Calculated properties

## In3Ga3PAs5 (R3)
vdW-DF2 results
formation energy per atom: -0.23 eV/atom

## Rb2Na3Br5 (C2/m)
PET-OMat-S+D3(BJ) (machine-learned potential) results
formation energy per atom: -1.87 eV/atom

## BaLuP2O8 (P-3m1)
HSE03+SOC results
DOS within ~0.4 eV of EF: 0.695 states/eV per atom

## Ta2MnCuPt12 (I4/mmm), +0.5% biaxial strain in the (001) plane
PBEsol results
magnetization M: 0.28 Bohr magnetons per atom

## Co2Au2GaSb (P-6m2)
r²SCAN results
remark: doubtful: it includes the strain energy of another functional's geometry
formation energy per atom: 0.25 eV/atom

## MgHg4Zn2Se7 (Imm2)
SevenNet-l3i5+D3(BJ) (machine-learned potential) results
remark: without LO-TO splitting
maximum zone-center phonon frequency (no LO-TO splitting): 291 cm^-1

## zirconium diselenide (R-3m)
HSEsol results
computed minimum direct band gap: 1.782 eV
observed: ZrSe2 (P-3m1): smallest direct gap = 1.61 eV

## LiHfRhGe (F-43m)
PBEsol results
bulk modulus B: 154 GPa

## NaScTe2 (R-3m)
HSE06 results
remark: without LO-TO splitting
maximum zone-center phonon frequency (no LO-TO splitting): 255 cm^-1

## MgPb4S5 (R-3m)
PET-MAD-S 1.6 (machine-learned potential) results
GH: 27.47 GPa
E_VRH: 71.40 GPa
C11: 86.62 GPa
C12: 40.04 GPa
C13: 47.05 GPa
C33: 94.45 GPa

## Sn7C6Si (R3m)
PET-MAD-S 1.6 (machine-learned potential) results
remark: without LO-TO splitting
maximum zone-center phonon frequency (no LO-TO splitting): 1191 cm^-1

## Hf4Pt4BiSb3 (Fmm2)
r2SCAN+rVV10 results
computed band gap Eg: 0.00 eV